Calculated properties

* Ni2CoPb [F-43m]: PBEsol+DMFT calculated VBM–CBM gap 0.00 eV
* V2CuGe [#40]: RPA@r2SCAN ΔH_f -0.04 eV per atom
* C14N2H6SeS [#1]: ωB97X calculated smallest valence-to-conduction band gap at the same k-point 6.860 eV
* C2HgN2O2 [Cmce], at 3 GPa: CAM-B3LYP calculated smallest valence-to-conduction band gap at the same k-point 7.952 eV; vs observed: C2HgN2O2 (Cmce) at ambient pressure: optical gap 4.4 eV (optical measurement)
* Cu3Ga [#225]: RPA@PBEsol (remark: doubtful: it includes the strain energy of another functional's geometry) ΔH_f -0.11 eV per atom
* Ti2Nb4Mo8AlAg [#12], +1.6% uniaxial strain along [100], other dimensions held: DFT (r2SCAN) mean nearest-neighbour distance 2.731 Å, minimum first-shell distance around Al 2.776 Å, largest Al–ligand distance in the first coordination shell 2.792 Å
* MnFe8Co3Ni4 [P4mm]: HSEsol D(E) averaged from about 0.4 eV below to about 0.4 eV above E_F 0.462 states/eV per atom, DOS spin polarization near E_F -58.36 %, largest atomic spin magnetic moment 3.408 μB
* HfTi2Cr2N5 [#160]: HSE12 calculated VBM–CBM gap 0.00 eV